When Ga₂Sc₅N₇ (R3̄m) ((0001) in-plane biaxial strain of +0.5%) is calculated with PET-OMat-S+D3(BJ) (machine-learned potential), the mean atomic volume is 10.8 Å^3/atom.
We ran r2SCAN+D4 on wurtzite indium monophosphide and found that its mean atomic volume is 25.5 Å^3/atom. In the lab, InP (F-43m) shows a volume of 25.41 Å³/atom (diffraction).
When RuB₄ (ruthenium tetraboride) (Pnnm) (uniaxial [100] strain of +2.4%) is calculated with PBE, the mean atomic volume is 8.3 Å^3/atom.
When Sr2TiNbO6 (P4/mmm) (at 2 GPa) is calculated with PBE, the mean atomic volume is 12.7 Å^3/atom.
When HfSSe (P3m1) is calculated with r2SCAN+rVV10, the mean atomic volume is 23.7 Å^3/atom.
When YPt3B (R-3m) is calculated with r2SCAN, the mean atomic volume is 16.1 Å^3/atom.
We ran PBE on Co₂Fe₄Mn (Fmm2) and found that its mean atomic volume is 11.4 Å^3/atom.
We ran PBE+D3(BJ) on ordered In₀.₅Al₀.₅Sb (P3m1) and found that its mean atomic volume is 32.1 Å^3/atom.
When MnFeCo2 (Cmm2) is calculated with MEAM (force field), the mean atomic volume is 11.5 Å^3/atom.
We ran PBEsol on Cu₂La₂SrO₆ (I4/mmm) and found that its mean atomic volume is 13.1 Å^3/atom.
We ran PBE+D3 on hexagonal close-packed strontium and found that its mean atomic volume is 54.4 Å^3/atom. In the lab, Sr (Fm-3m) shows a volume of 56.32 Å³/atom (diffraction).
When Zr₂CSi (Pmmn) (P = 1.5 GPa) is calculated with r2SCAN, the mean atomic volume is 16.1 Å^3/atom.
When NiCo₂Si₆ (P3̄m1) is calculated with PET-OMat-S (machine-learned potential), the mean atomic volume is 12.9 Å^3/atom.
When Sc2InAl3N6 (Amm2) (-2% biaxial strain in the (001) plane) is calculated with PET-OMAD-S (machine-learned potential), the mean atomic volume is 9.9 Å^3/atom.
We ran PET-OMat-S+D3(BJ) (machine-learned potential) on ordered SnS₁.₂₅Se₀.₇₅ (P3m1) ((0001) in-plane biaxial strain of +2%) and found that its mean atomic volume is 24.3 Å^3/atom.
When NaLaTi₂O₆ (sodium lanthanum titanate) (P4/mmm) (uniaxial [110] strain of -0.8%) is calculated with PET-OMAD-S+D3(BJ) (machine-learned potential), the mean atomic volume is 11.3 Å^3/atom.
We ran r2SCAN on ordered HgBr₀.₅I₀.₅ (I4mm) and found that its mean atomic volume is 34.8 Å^3/atom.
We ran PET-OMat-S+D3(BJ) (machine-learned potential) on fluorite-type barium difluoride and found that its mean atomic volume is 20.3 Å^3/atom. When BaF2 (Fm-3m) is measured, the volume is 19.86 Å³/atom (diffraction).
When TiCo (Pm3̄m) is calculated with SCAN (remark: not the ground state), the mean atomic volume is 13.2 Å^3/atom.
When SnHfSe₄ (P3̄m1) is calculated with r2SCAN+rVV10, the mean atomic volume is 25.9 Å^3/atom.
We ran vdW-DF-cx on Zn₂MgO₃ (P3m1) ((0001) in-plane biaxial strain of -0.75%) and found that its mean atomic volume is 12.0 Å^3/atom.
When Hf₂LaKO₆ (Pmm2) is calculated with PBEsol, the mean atomic volume is 13.6 Å^3/atom.
We ran PET-OMat-S (machine-learned potential) on ordered Ga₀.₅Al₀.₅N (P3m1) ((0001) in-plane biaxial strain of +2.4%) and found that its mean atomic volume is 11.6 Å^3/atom.
We ran PET-OMAD-S (machine-learned potential) on CuAg₃Cl₂Br₂ (R3̄m) (P = 2 GPa) and found that its mean atomic volume is 19.6 Å^3/atom.